Simulation summary

PW91 predicts that the (11-20) hexagonal Mn2SbBi surface (space group P-6m2, no. 187) (film 6.3 angstroms in thickness) has a D(E) averaged from about 0.2 eV below to about 0.2 eV above E_F of 0.492 states/eV per atom, an electron spin polarization in an energy window around E_F of -5.71 % and a largest local magnetic moment (spin contribution) of 3.658 μB.
GGA-PBEsol gives the (100) surface of Sr2ScVO6 (space group I4/m) (5.5 Å film) an IP of 5.66 eV.
PBEsol+D3 gives a sheet of rhombohedral BiI3 (space group R-3) (2 layers) an IP of 6.40 eV. In experiments on BiI3 (R-3), the ionisation energy is 6 eV (film, ultraviolet photoelectron spectroscopy).
GGA-PBE gives the neutral carbon vacancy in trigonal In2CO (space group P3m1, no. 156) (36 atoms per supercell) (remark: doubtful: the average over energy may be far from the value at the Fermi level itself, and can even change the other way) a D(E) averaged from about 0.4 eV below to about 0.4 eV above E_F of 0.144 states/eV per atom.